GGA-PBEsol run on IrNi5 [P4/mmm] finished: magnetic moment = 0.43 μB/atom
r²SCAN run on MoPdSi [Pnma] finished: bulk modulus = 227 GPa
MACE-MPA-0 (machine-learned potential) run on In3Ag12Fe [P4/mmm] finished: elastic constant C44 = 32.70 GPa, Poisson's ratio (Hill average) = 0.377, longitudinal speed of sound in a polycrystal = 3.292 km/s, transverse speed of sound in a polycrystal = 1.463 km/s, elastic Debye temperature = 186.2 K
DFT-LDA run on ordered Cs0.75K0.25O2 [C2] (remark: doubtful: it includes the strain energy of another functional's geometry) finished: formation energy = -1.22 eV/atom
PET-OMat-S+D3(BJ) (machine-learned potential) run on CsKLaBiTe4 [P2/m] finished: shear modulus (Hill average) = 14.39 GPa, Young's modulus (Hill average) = 36.71 GPa, Poisson's ratio (Hill average) = 0.276, longitudinal speed of sound in a polycrystal = 2.933 km/s, transverse speed of sound in a polycrystal = 1.632 km/s, elastic Debye temperature = 158.8 K
SevenNet-0+D3(BJ) (machine-learned potential) run on Ba2MgSe2F2 [P-4m2] finished: volume = 24.6 Å³/atom
GGA-PBEsol run on CdCr2C [Cm], spiral magnetic structure, 120° turn angle (remark: doubtful) finished: magnetic moment = 0.00 μB/atom
HSE06+D3(BJ) run on W3TaS5Te3 [P3m1] finished: density of states within about 0.4 eV of the Fermi level = 0.169 states/eV per atom
PET-OMat-S (machine-learned potential) run on AgPd3AuNi [P-6m2] finished: formation energy = 0.11 eV/atom
LAK run on PbHfSc [P4/nmm] finished: theoretical band gap = 0.00 eV
PBEsol+DMFT run on Sr2Cu2O5 [Pbam], -2% uniaxial strain along [001] finished: theoretical band gap = 0.00 eV
r2SCAN+SOC run on La2S2HF [Ama2] (remark: doubtful: it includes the strain energy of another functional's geometry) finished: formation energy = -2.65 eV/atom
SevenNet-l3i5 (machine-learned potential) run on CrCoSc2O6 [R-3] finished: shear modulus (Hill average) = 59.91 GPa, Young's modulus (Hill average) = 154.3 GPa, elastic constant C11 = 259.4 GPa, elastic constant C12 = 126.5 GPa, elastic constant C13 = 64.65 GPa, elastic constant C33 = 140.1 GPa
r2SCAN+D3(BJ) run on silicon dioxide [I41/amd] (remark: doubtful: it includes the strain energy of another functional's geometry) finished: energy relative to the Pa-3 structure = -299.2 meV/atom
r²SCAN run on Cu4YMg [F-43m] finished: density of states within about 0.2 eV of the Fermi level = 0.410 states/eV per atom
rigid-ion Morse (force field) run on Mg4Zn3O7 [R-3m], -2% biaxial strain in the (0001) plane finished: volume = 9.1 Å³/atom
r²SCAN run on lithium carbodiimide [I4/mmm], under biaxial strain of -0.5% in the (001) plane finished: theoretical smallest direct gap = 4.095 eV
vdW-DF run on Mn2CrI6 [C2/m], under biaxial strain of -0.5% in the (001) plane finished: magnetic moment = 1.56 μB/atom
DFT-LDA run on YGe [P63/mmc], started as NiAs type finished: formation energy = -0.61 eV/atom
AM05 run on Pd3Hf2Si4 [P-3m1] finished: volume = 17.6 Å³/atom
PET-OMat-S (machine-learned potential) run on beta-tin [I41/amd] finished: volume = 28.5 Å³/atom [measured: volume = 27.06 Å³/atom (298 K, diffraction)]
TPSS run on orthorhombic perovskite ferrous titanate (remark: not the ground state) finished: largest spin moment on one atom = 3.577 μB [measured: FeTiO3 (ilmenite, R-3): ordered moment = 4 μB (for Fe)]
GGA-PBEsol run on Co7Pt3 [Amm2] finished: volume = 11.9 Å³/atom
HSE run on C16Co2F24Se8 [P-1], on the lattice of C16Co2F24S8 (remark: doubtful: the run may have ended in a false, metastable or unconverged electronic or spin state) finished: theoretical band gap = 1.01 eV